Calculations on B2 ScIr with vdW-DF2 yield a lattice parameter a of 3.300 Å. In experiments on ScIr (Pm-3m), a = 3.206 Å. Calculations on Magnéli phase V5O9 (space group P-1) with revPBE yield a lattice parameter a of 5.546 Å, a lattice parameter b of 7.100 Å, a cell length c of 8.458 Å, an angle between the b and c axes of 69.29 degrees, a lattice angle β of 75.25 degrees and a lattice angle γ of 70.62 degrees. Measurements on it find a = 5.47 Å (four-circle X-ray diffraction, on the paper's own axes). With SCAN, we obtain for 2-MnP₄ a lattice parameter a of 5.079 Å, a lattice parameter b of 5.795 Å, a cell length c of 5.829 Å, an angle between the b and c axes of 107.28 degrees, a lattice angle β of 115.88 degrees and a lattice angle γ of 93.71 degrees. In experiments on it, a = 5.861, b = 5.104, c = 5.836 Å (diffraction, on the paper's own axes). Calculations on anglesite (PbSO₄) with vdW-DF2 yield a lattice parameter a of 8.623 Å, a lattice parameter b of 5.597 Å and a cell length c of 7.145 Å. As measured, it has a = 8.48 Å (synchrotron powder XRD, on the paper's own axes). Calculations on 1T-FeI₂ with optB86b-vdW yield a lattice parameter a of 3.958 Å and a cell length c of 6.651 Å. In the lab, FeI2 (P-3m1) shows a = 4.04, c = 6.75 Å (CdI2 type). With LAK, we obtain for Ca10Ge16B6O51 (space group Pba2) a lattice parameter a of 15.230 Å, a lattice parameter b of 26.560 Å and a cell length c of 4.749 Å. With r2SCAN+U+rVV10, we obtain for Rb₂CuCl₄ (space group Cmce, #64) a lattice parameter a of 15.555 Å, a lattice parameter b of 7.063 Å and a cell length c of 7.063 Å. As measured, Rb2CuCl4 (Cmce) has a = 15.54 Å (295 K, neutron powder diffraction, on the paper's own axes). With rev-vdW-DF2, we obtain for K₃NaSn₃Se₈ (space group P4/nbm, #125) a lattice parameter a of 8.120 Å and a cell length c of 13.780 Å. Calculations on YbTe (space group Fm-3m, #225) with rev-vdW-DF2 yield a lattice parameter a of 6.231 Å. In experiments on it, a = 6.36 Å. With r2SCAN+rVV10, we obtain for Pb₃BiV₃O₁₂ (space group Cc, #9) a lattice parameter a of 10.696 Å, a lattice parameter b of 15.119 Å, a cell length c of 9.259 Å and a lattice angle β of 125.28 degrees. With vdW-DF2, we obtain for GdFeO₃ (space group Pnma, #62) a lattice parameter a of 6.187 Å, a lattice parameter b of 7.472 Å and a cell length c of 5.396 Å. In experiments on it, a = 5.346, b = 5.6, c = 7.662 Å (orthorhombic perovskite, 293 K, Pbnm setting, powder XRD, on the paper's own axes). With MS2, we obtain for alpha-Fe₂O₃ a lattice parameter a of 4.831 Å and a cell length c of 13.056 Å. As measured, Fe2O3 (R-3c) has a = 5.035, c = 13.72 Å (corundum).